{"compound": "(001) B11 CuTi surface", "system": "5.8 Å thin film", "method": "PET-OMAD-S (machine-learned potential)", "surface energy per unit area [J m⁻²]": 2.6}
{"compound": "ordered SnS1.5Te0.5", "space_group": "P3m1, #156", "method": "optB88-vdW", "DOS near EF (about ±0.4 eV) [states/eV per atom]": 0.286}
{"compound": "PdCu2O4", "space_group": "C2/c", "system": "neutral O vacancy (site 1 of 2), 28-atom cell, from the pure elements", "method": "r2SCAN meta-GGA", "remark": "doubtful: it includes the strain energy of another functional's geometry", "E_f [eV]": 2.0}
{"compound": "(11-20) PdFe surface", "space_group": "R-3m, #166", "system": "9.5 Å thin film", "method": "EAM (force field)", "surface energy per unit area [J m⁻²]": 1.8}
{"compound": "SiP2O7", "space_group": "P21/c, #14", "method": "HSE06 hybrid DFT", "theoretical band gap Eg [eV]": 7.3}
{"compound": "Al3Pd2NiY3", "space_group": "P-6, #174", "method": "revPBE", "DOS near EF (about ±0.4 eV) [states/eV per atom]": 0.682}
{"compound": "CdBr2", "system": "two-dimensional structure", "method": "SCAN", "conduction band minimum below the vacuum level [eV]": 3.7}
{"compound": "NbTa2C3", "space_group": "P-3m1, #164", "method": "PET-OMat-S (machine-learned potential)", "polycrystalline shear modulus in the Voigt-Reuss-Hill approximation [GPa]": 174.2, "polycrystalline Young's modulus (Hill) [GPa]": 438.9, "elastic stiffness constant C11 [GPa]": 523.9, "elastic stiffness constant C12 [GPa]": 176.1, "elastic stiffness constant C13 [GPa]": 212.7, "elastic stiffness constant C33 [GPa]": 487.4}
{"compound": "NiTiSi4", "space_group": "R-3m, #166", "system": "substitutional Al impurity at the Si site (7-fold site), site fraction 1/16", "method": "AM05", "remark": "doubtful: it includes the strain energy of another functional's geometry", "substitutional energy [eV]": 0.4}
{"compound": "ordered In0.2Ga0.8As0.5Sb0.5", "space_group": "P1, #1", "system": "substitutional Al impurity at the Ga site (site 1 of 8), site fraction 1/16", "method": "PBE0+D3(BJ)", "remark": "doubtful: the step to a band edge, which was taken from another method's bands, may not hold here", "theoretical widest band gap in the vicinity of the Fermi level [eV]": 0.894, "theoretical HOMO-LUMO energy gap ΔEHL [eV]": 0.894}
{"compound": "TaBiBa2O6", "space_group": "Pm, #6", "system": "neutral Ba-site vacancy, 30-atom cell, chemical potentials of the pure elements", "method": "GGA-PBE", "E_f [eV]": 5.0}
{"compound": "SnPbO2", "space_group": "P4mm, #99", "system": "two-dimensional structure, number of layers: 1", "method": "rev-vdW-DF2", "formation energy per atom [eV per atom]": -1.3}
{"compound": "Cd3ZnS2Se2", "space_group": "P1", "system": "neutral Zn vacancy, 32-atom cell", "method": "r2SCAN meta-GGA", "remark": "doubtful: the moment doesn't fit the electron count, so bands are partly filled on this k-mesh", "net spin magnetisation per cell [μB]": 1.115, "largest local magnetic moment (spin contribution) [μB]": 0.154}
{"compound": "GeSb2SeTe3", "space_group": "R3m, #160", "system": "substitutional Cl impurity at the Se site, -1.5% biaxial strain in the (0001) plane (indexed on the ordered cell), 1 in 4", "method": "DFT-LDA", "remark": "doubtful: it includes the strain energy of another functional's geometry", "substitutional energy [eV]": -0.3}
{"compound": "Nb2O5", "space_group": "Cm, #8", "method": "r2SCAN meta-GGA", "average volume per atom [Å3/atom]": 13, "lab value": "Nb2O5 (C2/c): volume 11.91 Å³/atom (diffraction)"}
{"compound": "ordered W0.75Mo0.25SSe", "space_group": "P1, #1", "system": "neutral native Se interstitial, supercell of 24 atoms", "method": "PBE0@PBE", "theoretical widest band gap in the vicinity of the Fermi level [eV]": 1.378, "theoretical HOMO-LUMO energy gap ΔEHL [eV]": 1.378}
{"compound": "Hf3Se5Te", "space_group": "Cm, #8", "system": "two-dimensional structure, 2 monolayers", "method": "optB86b-vdW", "remark": "doubtful", "vacuum work function [eV]": 5.1}
{"compound": "ordered Ga0.8Al0.2P0.2As0.8", "space_group": "P1, #1", "method": "HSE06 hybrid DFT", "theoretical widest band gap in the vicinity of the Fermi level [eV]": 1.413, "theoretical HOMO-LUMO energy gap ΔEHL [eV]": 1.413}
{"compound": "CuAl2-type NiZr2", "system": "substitutional Ta impurity at the Zr site, site fraction 1/16", "method": "MACE-MPA-0 (machine-learned potential)", "substitutional energy [eV]": 0.4}
{"compound": "Cs3BrI2", "space_group": "P4/mmm", "method": "DFT-LDA", "remark": "doubtful: it includes the strain energy of another functional's geometry", "formation energy per atom [eV per atom]": -1.9}
{"compound": "(010) ordered LiGaSe1.5S0.5 surface", "space_group": "Cm, #8", "system": "9.8 Å thin film", "method": "PBE+D3", "theoretical minimum direct band gap [eV]": 1.050}
{"compound": "InSbTe3", "space_group": "R3m, #160", "method": "vdW-DF2", "remark": "doubtful", "DOS near EF (about ±0.2 eV) [states/eV per atom]": 0.165}
{"compound": "hexagonal ReB2", "method": "AM05", "remark": "doubtful: it includes the strain energy of another functional's geometry", "formation energy per atom [eV per atom]": -0.5}
{"compound": "ordered Hf0.5Zr0.5", "space_group": "R-3m, #166", "method": "GGA-PBE", "formation energy per atom [eV per atom]": 0.1}
{"compound": "Zn6S5Se", "space_group": "P3m1, #156", "system": "substitutional Br impurity at the S site (site 5 of 5), site fraction 1/20", "method": "GGA-PBEsol", "substitutional energy [eV]": 1.9}
{"compound": "GaScS3", "system": "neutral Sc-site vacancy in a sheet, 35-atom cell, chemical potentials of the pure elements", "method": "MACE-MPA-0 (machine-learned potential)", "E_f [eV]": 8.5}
{"compound": "As2Se3", "system": "two-dimensional structure", "method": "revTPSS", "ionization potential [eV]": 5.3}
{"compound": "(11-20) ordered InAs0.5Sb0.5 surface", "space_group": "P3m1, #156", "system": "9.0 Å thin film", "method": "HSE06 hybrid DFT", "ionization potential [eV]": 5.3}
{"compound": "TiN", "space_group": "I4/mmm, #139", "system": "neutral N-site vacancy, (001) biaxial strain ε = +3%, 32-atom cell, Ti-rich limit", "method": "GGA-PBE", "E_f [eV]": -1.0}
{"compound": "PtS2", "system": "substitutional Al impurity at the Pt site in a sheet, dopant: Al, 8.33%", "method": "GGA-PBEsol", "out-of-plane distance between the outermost atoms [angstrom]": 2.574, "mean dopant–neighbour distance over the 6 closest atoms [angstrom]": 2.421, "ΔA_atom/A_atom [%]": -0.975}
{"compound": "KCu4S3", "space_group": "P4/mmm", "method": "WC", "DOS near EF (about ±0.4 eV) [states/eV per atom]": 0.482}
{"compound": "NbWS4", "space_group": "Cm", "system": "sheet, 3 layers", "method": "r²SCAN+rVV10", "DOS near EF (about ±0.2 eV) [states/eV per atom]": 0.436}